DFT results

DFT (LDA) predicts that TiHfPbCaO6 [Pm] (pressure: 6 GPa) (remark: doubtful: the cells may differ in a second way, such as a distortion that only some of them made, so their differences needn't come from the stated change) has a computed VBM–CBM gap of 2.24 eV.
HSEsol gives NaHHf2O5 [Cm] a computed VBM–CBM gap of 4.33 eV.
HSE06@PBE predicts that 1T-HfS2 [P-3m1] (+1.6% biaxial strain parallel to (0001)) has a computed VBM–CBM gap of 1.86 eV. As measured, unstrained HfS2 (P-3m1) has a band gap of 1.96 eV (indirect).
PBE+D3 predicts that ordered Ga0.5Al0.5N [Cm] (Cm ordering, 50% unlike pairs) has a computed VBM–CBM gap of 2.76 eV.
DFT (LDA) gives TiSn3S4Se4 [P3m1] (+2% uniaxial strain along [0001]) (remark: doubtful: the gap is so narrow that the bands may be crossed or inverted) a computed VBM–CBM gap of 0.05 eV.
GW (G₀W₀@PBE) gives ordered Mg0.5Zn0.5O [P3m1] (pressure: 10 GPa) a computed VBM–CBM gap of 3.74 eV. Measurements on Mg0.5Zn0.5O (alloy, P63mc) find a band gap of 4.5 eV (film).
DFT-HSE06 predicts that ordered In0.5Ga0.5TlSe2 [P2/m] (+1.5% biaxial strain parallel to (001)) has a computed VBM–CBM gap of 0.00 eV.
B3LYP gives ordered In0.4Al0.6P0.8As0.2 [R3m] a computed VBM–CBM gap of 2.65 eV.
HSE06@PBE predicts that SnSi5C6 [P31m] has a computed VBM–CBM gap of 3.35 eV.
DFT-PBE predicts that Mg3PAs [Cmme] ((100) biaxial strain, ε∥ = -3%, ε⊥ = 0) has a computed VBM–CBM gap of 0.64 eV.
r2SCAN0 gives ordered SrZr0.25Ti0.75O3 [Pmmm] a computed VBM–CBM gap of 4.56 eV.
DFT-PBEsol predicts that SnHfS4 [Cmmm] (pressure: 1.5 GPa) has a computed VBM–CBM gap of 0.00 eV.
HSE06@PBE predicts that ZrGeSi2O8 [C2/m] (+0.8% biaxial strain parallel to (001)) has a computed VBM–CBM gap of 5.10 eV.
r2SCAN+D3(BJ) gives ordered Sc0.5In0.5N [Pmn21] (uniaxial strain ∥ [001]: +1.6%) a computed VBM–CBM gap of 1.84 eV.
PBE0@PBE gives In2O3 [Pbcn] (+1% biaxial strain in the (001) plane) a computed VBM–CBM gap of 3.06 eV. In the lab, unstrained In2O3 (cubic, Ia-3) shows a band gap of 2.8 eV.
DFT-PBEsol gives ReTiS4 [P-6m2] (pressure: 6 GPa) a computed VBM–CBM gap of 0.00 eV.
DFT (LDA) gives rutile-type ZrO2 [P42/mnm] a computed VBM–CBM gap of 3.43 eV. When ZrO2 (phase not stated) is measured, the band gap is 5.8 eV (indirect).
DFT (LDA) gives PtTiS2Se2 [P2/m] a computed VBM–CBM gap of 0.00 eV.
DFT-HSE06 predicts that InAl4Sb5 [Cm] has a computed VBM–CBM gap of 1.71 eV.
DFT-PBEsol gives Cd5ZnP2BiAs [Amm2] (+3% biaxial strain parallel to (001)) a computed VBM–CBM gap of 0.00 eV.
DFT (LDA) predicts that WZrTe8 [P422] (uniaxial strain ∥ [110]: +0.8%) has a computed VBM–CBM gap of 0.00 eV.
HSE06@PBE predicts that ordered Sn0.5Si0.5O2 [I41md] has a computed VBM–CBM gap of 4.29 eV.
GW (G₀W₀@PBE) gives antifluorite Rb2S [Fm-3m] (at 3 GPa) a computed VBM–CBM gap of 3.92 eV.
AM05 predicts that NbVC2 [P-6m2] has a computed VBM–CBM gap of 0.00 eV.